With GGA-PBEsol, we obtain for ordered In0.5Al0.5Se [I-42d, tetragonal] (pressure: 0.5 GPa) a harmonic mean of the directional hole effective masses of 0.421 m_e.

With r2SCAN+rVV10, we obtain for C16Co3CrNO14 [P21/m, monoclinic] (pressure: 6 GPa) a mean atomic volume of 11.9 Å³/atom.

Calculations on C26H12Se8 [P-1, triclinic] with mBEEF yield a harmonic mean of the directional hole effective masses of 2.167 m_e.

Calculations on NbIrGa5 [P4/mmm, tetragonal] with HSE12s yield a N(E) within ~0.2 eV of EF of 0.346 states/eV per atom.

Calculations on MnFe3Co [I4mm, tetragonal] (using the MnFe3Pt cell parameters) with GGA-PBEsol yield a magnetic moment of 2.19 μB/atom.

Calculations on C14H14Cl2HgN2O [P-1] with DD-PBE0 yield a calculated lowest direct band-gap energy E_dir of 4.085 eV.

With SCAN+rVV10, we obtain for pyrite-type ruthenium dioxide a N(E) within ~0.4 eV of EF of 0.498 states/eV per atom.

With r²SCAN, we obtain for Co4Fe2PtNi3 [P4mm, tetragonal] a mean atomic volume of 11.5 Å³/atom.

Calculations on Rb2Li2ZrS4 [C222] with PET-MAD-S 1.6+D3(BJ) (machine-learned potential) yield a K0 of 20 GPa.

With GGA-PBEsol, we obtain for Hf3Ru4Zn [R-3m, rhombohedral] (ε_biax = +2% in the (0001) plane) a mean atomic volume of 16.0 Å³/atom.

Calculations on SrPtPb [P213, cubic] (+3% (001) biaxial strain, out-of-plane dimension fixed) with GGA-PBEsol yield a N(E) within ~0.4 eV of EF of 0.521 states/eV per atom, an energy relative to the unstrained structure of 16.30 meV/atom and an average in-plane stress (tensile positive) of 2.800 GPa.

Calculations on Hf3NbO8 [Cmmm, orthorhombic] (+2% [001] uniaxial strain, lateral dimensions fixed) with MACE-MPA-0 (machine-learned potential) yield an energy relative to the unstrained structure of 5.263 meV/atom and a longitudinal stress in uniaxial tension (+) or compression (−) of 7.514 GPa.

With vdW-DF-cx, we obtain for Rb4IrS4 [C2/m, monoclinic] (remark: not the ground state; doubtful: it includes the strain energy of another functional's geometry) an enthalpy of formation of -0.94 eV atom⁻¹.

With LDA, we obtain for VPdCoNi [Pmmm, orthorhombic] a K0 of 265 GPa.

With r²SCAN, we obtain for V2FeGaN [P4/mmm, tetragonal] a mean atomic volume of 11.7 Å³/atom.

Calculations on TiSiC2 [R3m, rhombohedral] (R3m ordering, 38% unlike pairs) with r²SCAN yield a D_calc of 3.543 g/cm3, an average nearest-neighbour interatomic distance of 1.933 angstrom, a lattice parameter a of 3.184 angstrom and a c-axis lattice parameter of 64.04 angstrom.

Calculations on ordered Al0.5Ga1.5O3 [R3, rhombohedral] (ε_biax = +3% in the (0001) plane) with CHGNet 0.3.0 (machine-learned potential) yield an energy relative to the unstrained structure of 20.15 meV/atom and an average in-plane stress (tensile positive) of 10.54 GPa.

Calculations on ZrPo [P63/mmc, hexagonal] (uniaxial strain ∥ [1-100]: +1.5%) with HSE06 (remark: doubtful) yield a Fermi-surface average of vF of 4.176 10⁵ m/s.

Calculations on LuScGe2O7 [C2, monoclinic] with r²SCAN yield an electron band mass of 0.45 m_e.

Calculations on sodium orthoantimonate [P-43n, cubic] with MACE-MPA-0 (machine-learned potential) yield a polycrystalline P-wave velocity of 4.527 km/s, a polycrystalline transverse sound velocity of 2.287 km/s and a Debye temperature from elastic constants of 305.5 K.

With HSE06, we obtain for NiMoF6 [R-3, rhombohedral] a K0 of 24 GPa.

Calculations on Ag2CuAl [P4/mmm, tetragonal] with PET-OMat-S (machine-learned potential) yield a mean atomic volume of 15.6 Å³/atom.

With r²SCAN, we obtain for Heusler Co2MnGa [Fm-3m, cubic] (ε_biax = +2.4% in the (001) plane) a magnetic moment of 1.08 μB/atom. As measured, unstrained Co2MnGa (L21 full Heusler (Cu2MnAl type), Fm-3m) has a saturation moment per atom of 1.012 μB (magnetometry).

Calculations on Hg3Zn3Se4Te2 [P3m1, trigonal] (ε_biax = +3% in the (0001) plane) with r²SCAN yield a calculated VBM–CBM gap of 0.00 eV.